Computed values

[PBE] ZrSnSSe3, sheet, +3.6% uniaxial strain along the shortest lattice vector, other dimensions fixed (remark: doubtful): workfunction = 6.13 eV
[PBE0@PBE] MoSe2, sheet: electron affinity χ = 3.05 eV
[r2SCAN] In3P2As (P3m1) (remark: without LO-TO splitting): highest optical phonon frequency at Γ = 327 cm-1
[PBE0@PBE] AlGa2N3 (Cc): calculated direct gap E_g,dir = 4.485 eV [observed: AlGa2N3 (alloy, P63mc): band gap 4.09 eV (film, photoluminescence peak)]
[PBE] In5Ga3Se8 (C2): m_h* (harmonic average over directions) = 0.270 m₀
[HSE06] AgLi2N (P4/mmm): calculated band gap = 1.28 eV
[PBE] ScHfCo2 (P4/mmm), P4/mmm order with 33% unlike pairs: crystallographic density D_x = 9.050 g/cm^3, mean nearest-neighbour distance = 2.711 Å
[PBE] 4H-germanium (P6_3/mmc), at a pressure of 1.5 GPa: lattice parameter along the a axis = 4.042 Å, length of lattice vector c = 13.24 Å, crystallographic density D_x = 5.150 g/cm^3, mean nearest-neighbour distance = 2.473 Å, shortest Ge nearest-neighbour distance = 2.470 Å, longest Ge–neighbour distance in the first coordination sphere = 2.493 Å [observed: Ge (4-layer polytype, P63/mmc) at ambient pressure: a = 3.99, c = 13.107 Å (powder X-ray diffraction refinement); Ge (diamond, Fd-3m) at ambient pressure: density 5.3267 g/cm³ (300 K)]